Computed values

GFN1-xTB (tight binding) run on Ge9Pb [No. 8] finished: atomic volume = 25.9 A^3/atom
PBE+D3(BJ) run on W2Re2S4Te3Se [Pm] finished: atomic volume = 20.0 A^3/atom
r2SCAN run on MnP-type NiSi [Pnma] finished: atomic volume = 11.9 A^3/atom; vs expt.: volume 12.15 Å³/atom (diffraction)
PET-OMAD-S (machine-learned potential) run on BaMg2P2 [No. 164] finished: atomic volume = 24.6 A^3/atom
r2SCAN+D3(BJ) run on FH3Na4 [No. 221] finished: atomic volume = 12.9 A^3/atom
PET-OMat-S (machine-learned potential) run on N8Si3Zr3 [No. 146] finished: atomic volume = 12.0 A^3/atom
PBE+D3(BJ) run on MoNbSe4 [No. 59] finished: atomic volume = 20.3 A^3/atom
PBE run on Ag2As2S3Se3 [No. 8] finished: atomic volume = 24.2 A^3/atom